Calculated properties

HSE06+D3(BJ) gives elemental bromine (Br) (No. 12) (at a pressure of 6 GPa) a volume of 25.3 Å³ per atom. In experiments on Br (Cmce) at ambient pressure, the volume is 31.89 Å³/atom (5 K, diffraction).

DFT-PBEsol gives indium digermanate (In2Ge2O7) (No. 227) (uniaxially strained by +2.4% along [110]) a volume of 10.6 Å³ per atom. Measurements on unstrained In2Ge2O7 (C2/m) find a volume of 12.73 Å³/atom (300 K, diffraction).

DFT-PBEsol gives Ca3Ag2Al (No. 123) a volume of 24.4 Å³ per atom.

DFT-PBEsol predicts that indium mononitride (InN) (No. 160) has a volume of 15.5 Å³ per atom. When InN (P63mc) is measured, the volume is 15.39 Å³/atom (diffraction).

SCAN gives Sc3PbO (No. 221) a volume of 17.8 Å³ per atom.

DFT-r2SCAN predicts that RhCu3Ag2 (No. 38) has a volume of 13.8 Å³ per atom.

DFT-r2SCAN predicts that ordered CdS0.25Se0.25Te0.5 (No. 65) has a volume of 25.1 Å³ per atom.

HISS+SOC gives W6IrRh (No. 200) a volume of 15.3 Å³ per atom.

rVV10 predicts that beta-SnSe (Cmcm) (at 1 GPa) has a volume of 27.4 Å³ per atom. In experiments on SnSe (Fm-3m) at ambient pressure, the volume is 27.27 Å³/atom (diffraction).

GFN1-xTB (tight binding) predicts that In2Al2BP5 (No. 8) ((010)-plane biaxial strain: +1.2%) has a volume of 21.4 Å³ per atom.

MACE-MPA-0 (machine-learned potential) gives NaSrTiBiO6 (No. 216) a volume of 13.4 Å³ per atom.

HSE06+D3(BJ) predicts that palladium diselenide (PdSe2) (No. 58) has a volume of 19.7 Å³ per atom. Experiment gives PdSe2 (Pbca) a volume of 21.20 Å³/atom (diffraction).